Calculated properties

Mg3RhAl3Si2 (P31m), neutral silicon vacancy, 54-atom cell, μ_i = μ_i(pure element) by HSE (remark: doubtful: it includes the strain energy of another functional's geometry) → defect formation energy 0.67 eV
Ga2S2Te (I41md), chlorine on the tellurium site, 1 in every 6 substituted by HSE → computed maximum bandgap in the neighbourhood of the Fermi energy 1.809 eV, computed HOMO-LUMO gap 0.000 eV
ScRh2Si2 (I4/mmm), (100)-oriented surface, thickness t = 3.9 Å by LDA → N(E) within ~0.2 eV of E_F 0.729 states/eV per atom
ordered SnS1.6Se0.4 (P-3m1), neutral sulfur on the selenium site, cell size N_atoms = 45 by r2SCAN+rVV10 → computed maximum bandgap in the neighbourhood of the Fermi energy 1.099 eV, computed HOMO-LUMO gap 1.099 eV; vs experiment: undoped SnS1.6Se0.4 (alloy, P-3m1): band gap = 1.9 eV (300 K, piezoreflectance)